Calculated properties

Ga6Te3Se2S, 2D sheet, +1% biaxial strain in its plane by HSE06@PBE => computed band gap 2.11 eV
ZrSnBa2O6 (space group P4/mmm, #123) by PBEsol => formation energy -2.87 eV per atom
VMnSb2Br2 (space group Pm, #6) by LDA (remark: doubtful: the cell isn't fully relaxed) => magnetic moment 0.66 μB per atom
ordered Ga0.6Al0.4Sb (space group Imm2, #44) by PBEsol (remark: doubtful) => electron effective mass 0.12 electron masses
LaKSiS4 (space group P2_1/m, #11), -1.5% uniaxial strain along [100] by HSE06@PBE => computed band gap 3.86 eV
Al5AuW2 (space group P4/mmm, #123) by EAM (force field) => volume 17.0 Å³ per atom
2H-germanium, -2.4% biaxial strain in the (10-10) plane, other dimensions held by Tersoff (force field) (remark: without LO-TO splitting) => highest zone-center phonon 355 cm⁻¹; vs lab value: unstrained Ge (4-layer polytype, P63/mmc): highest zone-centre phonon 299 cm⁻¹ (powder, Raman)
ordered Mg0.25Zn0.75O (space group P3m1, #156), +2% uniaxial strain along [0001], other dimensions held by PBEsol (remark: doubtful: the differences between the cells may be largely numerical noise or rounding) => electron effective mass 0.19 electron masses